Calculated properties

Q: What does LDA give for monoclinic W2TaZrC4 [#12] (P = 3 GPa)?
A: The density of states within about 0.2 eV of the Fermi energy is 0.242 states/eV per atom.

Task: estimate the rev-vdW-DF2 result for rhombohedral Ag2LiPCl6 [#146].
Answer: volume per atom 31.8 Å3/atom

Q: What does MACE-MPA-0+D3(BJ) (machine-learned potential) give for monoclinic MoW3Se4Te4 [#8] (remark: without LO-TO splitting)?
A: The highest phonon wavenumber at q = 0 (without LO–TO splitting) is 285 cm-1.

Q: What does r²SCAN give for monoclinic Al2GaIn3As6 [#8]?
A: The average electron effective mass is 0.06 m₀.

Task: estimate the PET-OMat-S (machine-learned potential) result for tetragonal Pt4Cr3 [#139] (remark: without LO-TO splitting).
Answer: highest phonon wavenumber at q = 0 (without LO–TO splitting) 290 cm-1

Q: What does PBEsol give for Sc6AlGaO2 [Fmmm] (-0.5% uniaxial strain along [010])?
A: The volume per atom is 16.5 Å3/atom.

Task: estimate the N12 result for Sr2AuP [R3m].
Answer: ΔEf -0.67 eV per atom

Q: What does PET-OMAD-S (machine-learned potential) give for monoclinic MgSn2Pb3S6 [#12]?
A: The volume per atom is 23.7 Å3/atom.

Q: What does r²SCAN give for orthorhombic RuTiZrSr3O9 [#38]?
A: The ΔEf is -3.01 eV per atom.

Q: What does BEEF-vdW give for Ti2NbSnS8 [P2/m]?
A: The ΔEf is -1.01 eV per atom.

Task: estimate the PBEsol+SOC result for CaMn3SiGe3O12 [R-3] (remark: not the ground state).
Answer: largest local spin magnetic moment μ_spin 4.468 μ_B and maximum magnitude of the site-projected orbital moment 0.001 μ_B

Task: estimate the r²SCAN result for a 2D slab of CrWO6 (remark: doubtful).
Answer: E_vac − E_CBM 8.38 eV

Q: What does r²SCAN give for BaTi2O5 [C2/m]?
A: The smallest first-neighbour distance of oxygen is 1.729 angstrom and the maximum distance from O to its first-shell neighbors is 2.163 angstrom.

Q: What does r²SCAN give for tetragonal Hg2Mg3S4Se [#119]?
A: The calculated band gap is 1.08 eV.

In experiments on CuGaS2 (I-42d), the volume is 18.72 Å³/atom (diffraction).
Task: estimate the MACE-MPA-0+D3(BJ) (machine-learned potential) result for rhombohedral CuGaS2 [#166].
Answer: volume per atom 18.8 Å3/atom

Task: estimate the HSE06+D3(BJ) result for monoclinic SnTaHfS6 [#8] (remark: doubtful: it includes the strain energy of another functional's geometry).
Answer: ΔEf -1.16 eV per atom